{"formula": "NiAs-type NiTe", "sg": "P63/mmc", "xc": "GGA-PBEsol", "density of states N(E) averaged over approximately E_F ± 0.2 eV [states/eV per atom]": 0.590, "average Fermi velocity [10⁵ m/s]": 5.054}
{"formula": "Cs4Br3Cl", "sg": "Im-3m", "xc": "r²SCAN+D4", "volume per atom [Å³/atom]": 39}
{"formula": "Ta2TiC3", "sg": "#139", "xc": "GGA-PBEsol", "volume per atom [Å³/atom]": 11}
{"formula": "NiAgCu2", "sg": "R3m", "case": "-1% uniaxial strain along [0001]", "xc": "GGA-PBE", "density of states N(E) averaged over approximately E_F ± 0.2 eV [states/eV per atom]": 0.568, "average Fermi velocity [10⁵ m/s]": 5.188, "strain energy per atom [meV atom⁻¹]": 0.752, "uniaxial stress (+ tensile, − compressive) [GPa]": -1.760}
{"formula": "BaMnO3 (barium manganite)", "sg": "#160", "case": "+1.5% biaxial strain in the (0001) plane", "xc": "GGA-PBEsol", "volume per atom [Å³/atom]": 13, "measured": "unstrained BaMnO3 (P63/mmc): volume 13.54 Å³/atom (diffraction)"}
{"formula": "SiCO4", "sg": "C2", "xc": "GGA-PBEsol", "shortest O–X distance (X in the first shell) [angstrom]": 1.207, "distance from oxygen to the furthest atom in its first coordination sphere [angstrom]": 1.613}
{"formula": "NiCu", "sg": "#43", "xc": "DFT-LDA", "largest local magnetic moment (spin contribution) [Bohr magnetons]": 0.106}
{"formula": "ZrTiCo2Bi2", "sg": "P-4m2", "xc": "BLYP", "remark": "doubtful", "static relative permittivity": 38}
{"formula": "InAlN2", "sg": "#156", "case": "on the lattice of GaAlN2", "xc": "GLLB-SC", "computed min. direct gap [eV]": 2.769, "measured": "Al0.5In0.5N (alloy, wurtzite, P63mc): optical gap 2.56 eV (film, sputtered on sapphire, degenerate n-type 10^20-10^21 cm-3, Burstein-Moss shifted)"}
{"formula": "In2NP", "sg": "#156", "xc": "GGA-PBEsol", "density of states N(E) averaged over approximately E_F ± 0.2 eV [states/eV per atom]": 0.129}
{"formula": "Al2S2Se", "sg": "#164", "xc": "DFT-LDA", "remark": "without LO-TO splitting", "highest optical phonon frequency at Γ [cm-1]": 520}
{"formula": "PtPdSi", "sg": "#216", "case": "-1.5% uniaxial strain along [001]", "xc": "DFT-LDA", "density of states N(E) averaged over approximately E_F ± 0.2 eV [states/eV per atom]": 0.410, "average Fermi velocity [10⁵ m/s]": 6.923, "strain energy per atom [meV atom⁻¹]": -0.359, "uniaxial stress (+ tensile, − compressive) [GPa]": -0.697}
{"formula": "WPCl", "sg": "#187", "case": "at 0.5 GPa", "xc": "optB86b-vdW", "density of states N(E) averaged over approximately E_F ± 0.2 eV [states/eV per atom]": 0.637}
{"formula": "Pb3SnTi2O9", "sg": "#65", "xc": "LAK", "computed energy gap [eV]": 2.9}
{"formula": "chalcopyrite silver indium sulfide", "case": "+3% biaxial strain in the (110) plane", "xc": "GGA-PBEsol", "strain energy per atom [meV atom⁻¹]": 11.28, "average in-plane stress (tensile positive) [GPa]": 2.653}
{"formula": "SnZrO3", "sg": "Pm-3m", "xc": "DFT-LDA", "volume per atom [Å³/atom]": 14}
{"formula": "Pt3NiTe4", "sg": "R3m", "case": "-3.6% uniaxial strain along [11-20], other dimensions held", "xc": "rev-vdW-DF2", "mean nearest-neighbor separation [angstrom]": 2.567, "shortest Ni–X distance (X in the first shell) [angstrom]": 2.480, "distance from nickel to the furthest atom in its first coordination sphere [angstrom]": 2.592}
{"formula": "D023 titanium trialuminide", "sg": "#139", "xc": "GGA-PBE", "calculated density [g/cm³]": 3.378, "mean nearest-neighbor separation [angstrom]": 2.756, "unit cell dimension a [angstrom]": 3.896, "unit cell dimension c [angstrom]": 16.68, "average Ti-site bond length (12 nearest neighbors) [angstrom]": 2.822, "measured": "a = 5.435, c = 8.591 Å (TiAl3 type, face-centred tetragonal cell); TiAl3 (D0_22, I4/mmm): density 3.45 g/cm³"}
{"formula": "Hf4S7Se", "sg": "#156", "xc": "rev-vdW-DF2", "volume per atom [Å³/atom]": 23}
{"formula": "HfZrO4 (HZO)", "sg": "#7", "xc": "GGA-PBEsol", "volume per atom [Å³/atom]": 11}
{"formula": "SnSe", "sg": "F-43m", "xc": "DFT-LDA", "volume per atom [Å³/atom]": 35, "measured": "SnSe (Fm-3m): volume 27.27 Å³/atom (diffraction)"}
{"formula": "Ni2GeSi", "sg": "#4", "xc": "r²SCAN+rVV10", "density of states N(E) averaged over approximately E_F ± 0.2 eV [states/eV per atom]": 0.331}
{"formula": "AuAg2Bi2", "sg": "#64", "case": "+2.4% biaxial strain in the (100) plane", "xc": "r²SCAN", "unit cell dimension a [angstrom]": 10.49, "lattice parameter b [angstrom]": 8.963, "unit cell dimension c [angstrom]": 5.087, "calculated density [g/cm³]": 11.54, "mean nearest-neighbor separation [angstrom]": 2.930, "shortest Ag–X distance (X in the first shell) [angstrom]": 2.882}
{"formula": "CdNiTe2", "sg": "#166", "case": "on the lattice of MnNiTe2", "xc": "GGA-PBEsol", "density of states N(E) averaged over approximately E_F ± 0.2 eV [states/eV per atom]": 0.487, "average Fermi velocity [10⁵ m/s]": 7.034}
{"formula": "ZrNbN2", "sg": "P4/mmm", "case": "+1% biaxial strain in the (001) plane, other dimensions held", "xc": "r²SCAN+rVV10", "computed energy gap [eV]": 0.0}
{"formula": "B3PAsSb", "sg": "#8", "xc": "HSE", "computed energy gap [eV]": 1.3}
{"formula": "CuCd2ZnO4", "sg": "#156", "xc": "GGA-PBEsol", "remark": "doubtful: the run may have ended in a false, metastable or unconverged electronic or spin state", "density of states N(E) averaged over approximately E_F ± 0.2 eV [states/eV per atom]": 0.524, "largest local magnetic moment (spin contribution) [Bohr magnetons]": 0.000}
{"formula": "Ba3ZrHf2O9", "sg": "#123", "xc": "GGA-PBEsol", "m_e* [m₀]": 0.49}
{"formula": "Sc3YIn2Ga3N9", "sg": "#157", "xc": "vdW-DF", "computed min. direct gap [eV]": 2.128}
{"formula": "AlGaN2", "sg": "#123", "case": "-0.5% uniaxial strain along [110]", "xc": "HSE06@PBE", "computed energy gap [eV]": 2.4}
{"formula": "Cd2STe", "sg": "#156", "case": "+3% biaxial strain in the (0001) plane", "xc": "MACE-MPA-0 (machine-learned potential)", "volume per atom [Å³/atom]": 33}
{"formula": "BaSrZrTiO6", "sg": "#216", "xc": "r²SCAN", "remark": "doubtful: it includes the strain energy of another functional's geometry", "E_f [eV/atom]": -3.5}